Simulation summary

Sc4TiN4 (I4/m) was studied in MACE-MPA-0 (machine-learned potential) (remark: without LO-TO splitting), where its highest optical phonon frequency at Γ equals 565 1/cm.
Within DFT-LDA, Y3MgS (Pm-3m) (remark: without LO-TO splitting) is found to have a highest optical phonon frequency at Γ of 418 1/cm.
Within r2SCAN meta-GGA, Ti3AlC (Pm-3m) (remark: without LO-TO splitting) is found to have a highest optical phonon frequency at Γ of 693 1/cm.
Within PET-MAD-S 1.6 (machine-learned potential), chalcopyrite BeSiN2 (remark: without LO-TO splitting) is found to have a highest optical phonon frequency at Γ of 909 1/cm.
Within SOGGA, ZrLa2MgO6 (R-3) (on the lattice of MgLa2TiO6) (remark: without LO-TO splitting) is found to have a highest optical phonon frequency at Γ of 783 1/cm.
Within GGA-PBEsol, Ga2In5P7 (R3m) (remark: without LO-TO splitting) is found to have a highest optical phonon frequency at Γ of 363 1/cm.
Within HSE06 hybrid DFT, Co2FeAl (Fm-3m) (-2% biaxial strain in the (001) plane) (remark: without LO-TO splitting) is found to have a highest optical phonon frequency at Γ of 365 1/cm.
Pb2Co2Sr (I4/mmm) was studied in DFT-LDA (remark: without LO-TO splitting), where its highest optical phonon frequency at Γ equals 220 1/cm.
Within r2SCAN meta-GGA, ZrLiSe2 (P-3m1) (remark: without LO-TO splitting) is found to have a highest optical phonon frequency at Γ of 321 1/cm.
Within GGA-PBEsol, Ag2BaGeSSe3 (P1) (-1% uniaxial strain along [100]) (remark: without LO-TO splitting) is found to have a highest optical phonon frequency at Γ of 365 1/cm.
NiFeMn2 (Pmm2) (at 4 GPa) was studied in HSE06 hybrid DFT (remark: without LO-TO splitting), where its highest optical phonon frequency at Γ equals 339 1/cm.
Within HISS, TaInO4 (I4_1/a) (remark: without LO-TO splitting) is found to have a highest optical phonon frequency at Γ of 835 1/cm. Experimentally, TaInO4 (P2/c) has a highest zone-centre phonon of 829 cm⁻¹ (powder, Raman scattering).
AgP2 (P2_1/c) was studied in r2SCAN meta-GGA (remark: without LO-TO splitting), where its highest optical phonon frequency at Γ equals 473 1/cm.
Co4Rh (I4/m) (+2% biaxial strain in the (001) plane) was studied in SevenNet-l3i5 (machine-learned potential) (remark: without LO-TO splitting), where its highest optical phonon frequency at Γ equals 254 1/cm.
stannite ZnCu2GeS4 was studied in MACE-MPA-0 (machine-learned potential) (remark: without LO-TO splitting), where its highest optical phonon frequency at Γ equals 333 1/cm.
1T-PdSe2 was studied in GGA-PBEsol (remark: without LO-TO splitting), where its highest optical phonon frequency at Γ equals 226 1/cm. Experimentally, PdSe2 (orthorhombic puckered pentagonal layered, Pbca) has a highest zone-centre phonon of 271.5 cm⁻¹ (300 K, Raman).
Cd3STe2 (Imm2) (-2% biaxial strain in the (001) plane) was studied in GGA-PBEsol (remark: without LO-TO splitting), where its highest optical phonon frequency at Γ equals 268 1/cm.
Within r2SCAN meta-GGA, Hg6CdSe5Te2 (R3m) (on the lattice of MgHg6Se5Te2) (remark: without LO-TO splitting) is found to have a highest optical phonon frequency at Γ of 189 1/cm.
Within r2SCAN meta-GGA, SnPdNi (I4/mmm) (remark: without LO-TO splitting) is found to have a highest optical phonon frequency at Γ of 220 1/cm.
Zn2Cd3Se2Te3 (R3m) (+1.5% biaxial strain in the (0001) plane) was studied in PET-OMat-S (machine-learned potential) (remark: without LO-TO splitting), where its highest optical phonon frequency at Γ equals 203 1/cm.
Within PET-MAD-S 1.6 (machine-learned potential), HgIn4SeTe2 (P2/m) (at 2 GPa) (remark: without LO-TO splitting) is found to have a highest optical phonon frequency at Γ of 134 1/cm.
Sn3In7 (C2/m) was studied in SevenNet-0 (machine-learned potential) (remark: doubtful: it relaxed to a cell whose proportions differ from the given one's by over 8%; without LO-TO splitting), where its highest optical phonon frequency at Γ equals 73 1/cm.
Within GAM, Cd2GeSiN4 (I-4) (on the lattice of Zn2GeSiN4) (remark: without LO-TO splitting) is found to have a highest optical phonon frequency at Γ of 944 1/cm.
Within r2SCAN meta-GGA, ordered Ge0.5Si4.5C (Pmm2) (+2.4% uniaxial strain along [100], other dimensions held) (remark: without LO-TO splitting) is found to have a highest optical phonon frequency at Γ of 616 1/cm.